DFT results

compound	symmetry	case	method	remark	result	experiment
stannite-type CuGaS4Zn2	-	-	DFT (r2SCAN)	-	enthalpy of formation -0.86 eV/atom	-
h-BN	P63/mmc	-0.75% uniaxial strain along [1-100]	QSGW	-	theoretical minimum direct energy gap 7.444 eV	BN (hexagonal (layered), P63/mmc): smallest direct gap = 6.42 eV (film, 300 K, photocurrent excitation spectroscopy)
cubic AgLiSe	F-43m	-	rSCAN	-	theoretical minimum direct energy gap 0.636 eV	-
CaLaAuNi	Amm2	-	hybrid DFT (HSE06)	-	DOS near EF (about ±0.2 eV) 0.570 states/eV per atom; average Fermi velocity 4.526 10⁵ m/s	-
monoclinic K4O3Pd2S3	Cm	-	SevenNet-l3i5 (machine-learned potential)	-	bulk modulus B 40 GPa	-
tetragonal AlMoN2Ta2	P4/nmm	-	DFT (r2SCAN)	-	enthalpy of formation -0.76 eV/atom	-
trigonal GaSbSn	P-3m1	-1.5% uniaxial strain along [1-100]	MACE-MPA-0 (machine-learned potential)	-	mean atomic volume 32.1 A^3/atom	-
NbRuMo4	Cmmm	-	DFT (r2SCAN)	-	mean atomic volume 15.7 A^3/atom	-
monoclinic O3PdTe	P21/m	+1% biaxial strain in the (001) plane, other dimensions held	r2SCAN+rVV10	-	min. optical phonon freq. at Γ (imag. as negative) 88.31 cm⁻¹	-
BeCd3Se4	I-42m	-	DFT (PBEsol)	-	enthalpy of formation -0.61 eV/atom	-
monoclinic CdK2S4Si	C2	-	DD-RSH-CAM	-	theoretical minimum direct energy gap 4.864 eV	-
tetragonal ordered InP0.25As0.75	P-4m2	-	PET-OMAD-S (machine-learned potential)	-	C44 35.37 GPa; Poisson's ratio νH in the Hill approximation 0.295; empirically estimated Vickers hardness 3.985 GPa; longitudinal sound speed in the polycrystalline material 4.102 km s⁻¹; vt (polycrystal) 2.212 km s⁻¹; Debye temperature from elastic constants 243.5 K	-
orthorhombic Be2CdS2Se	Imm2	+0.8% uniaxial strain along [100]	DFT (PBEsol)	-	theoretical bandgap 1.73 eV	-
rhombohedral LaO3Y	R-3	-	DFT (PBEsol)	-	length of lattice vector a 5.951 Å; c 15.31 Å; calculated density 5.852 g cm⁻³; mean nearest-neighbour (NN) spacing 2.266 Å	-
hexagonal LaZr3	P-6m2	-	hybrid DFT (HSE06)	-	mean atomic volume 26.1 A^3/atom	-
tetragonal ordered Hf0.5Ti0.5O2	I41/amd	-	hybrid DFT (HSE06)	-	theoretical bandgap 5.11 eV	Hf0.5Ti0.5O2 (orthorhombic, Pbcn): optical gap = 3.42 eV (film, annealed, indirect allowed transition, XPS Hf:Ti 0.38:0.62, optical absorption)
rhombohedral InNi3Sn2	R32	-	BEEF-vdW	doubtful	energy relative to the composition-weighted average of NiSn and NiIn in their P63/mmc forms -4.539 meV per atom	-
cubic InN	F-43m	+2.4% biaxial strain in the (001) plane	DFT (r2SCAN)	-	calculated density 6.739 g cm⁻³; mean nearest-neighbour (NN) spacing 2.178 Å; distance from nitrogen to the closest atom in its first coordination shell 2.178 Å; longest N bond length in the first coordination shell 2.178 Å; strain perpendicular to the (001) plane -3.381 %	unstrained InN (cubic, F-43m): density = 6.97 g/cm³ (X-ray)
trigonal Ca3S2Se	P-3m1	-	HLE16	-	average high-frequency dielectric constant 4.410; directionally averaged long-wavelength refractive index 2.100; ne − no -0.003	-
rhombohedral Cu3Sr	R-3m	-	PET-OMat-S (machine-learned potential)	-	mean atomic volume 20.0 A^3/atom	-
Hf2MoSiC4	P3m1	+1.5% uniaxial strain along [1-100]	DFT (r2SCAN)	-	mean transverse normal strain -0.420 %	-
monoclinic Al3GaTa6Zn2	C2	-	DFT-LDA	doubtful: it includes the strain energy of another functional's geometry	enthalpy of formation -0.14 eV/atom	-
orthorhombic AsPtSr	Fdd2	-	hybrid DFT (HSE06)	-	theoretical bandgap 0.00 eV	AsPtSr (P63/mmc): band gap = 0 eV (a metal, no gap)
monoclinic AlGaS2Se	Cm	-	DD-PBE0	-	theoretical minimum direct energy gap 3.237 eV	-
Al2PAs	P3m1	-	TASK	-	theoretical minimum direct energy gap 3.364 eV	-
BaSr3O4	Pm-3m	+1% biaxial strain in the (001) plane	hybrid DFT (HSE06)	-	mean atomic volume 18.5 A^3/atom	-
KLaTe2	R-3m	-	DFT (PBEsol)	-	mean atomic volume 37.7 A^3/atom	volume = 38.36 Å³/atom (diffraction)
orthorhombic AlBa2Ga5Mg2	C222	-	DFT (PBEsol)	doubtful: it relaxed to a cell whose proportions differ from the given one's by over 8%	DOS near EF (about ±0.4 eV) 0.367 states/eV per atom; GH 34.86 GPa; E_VRH 84.51 GPa; ω_max(Γ) of the simulation cell 250.9 cm⁻¹; energy relative to the composition-weighted average of BaMgGa3 and BaMgAl3 in their I-4m2 forms -20.30 meV per atom; Poisson's ratio νH in the Hill approximation 0.212	-
orthorhombic BaPb3Se4	Cmmm	-	BEEF-vdW	-	Debye temperature from elastic constants 189.1 K	-
tetragonal AgGa2LiTe4	I-4	+1.2% uniaxial strain along [110]	PET-OMat-S (machine-learned potential)	-	mean atomic volume 31.3 A^3/atom	-
tetragonal Cl2Cs	I4/mmm	-0.5% uniaxial strain along [100]	DFT (PBEsol)	-	static dielectric constant κ 9.2	-
orthorhombic ordered Mg0.25Zn0.75O	Cmmm	-2.4% uniaxial strain along [100]	GLLB-SC	-	theoretical bandgap 2.97 eV	Mg0.25Zn0.75O (alloy, wurtzite, P63mc): band gap = 3.8 eV (film, 300 K, optical absorption)